formula  symmetry  theory  cell volume per atom [Å³/atom]  experimental value
Cd3Ag3Sn2  Pmm2  DFT-PBE  22.1  -
BaIPZr  R3m  PET-OMat-S (machine-learned potential)  29.6  -
zinc-blende ZnSe  F-43m  DFT-PBEsol  23.0  volume 22.76 Å³/atom (diffraction)
LiSSbSe  Cc  PET-OMat-S (machine-learned potential)  23.5  -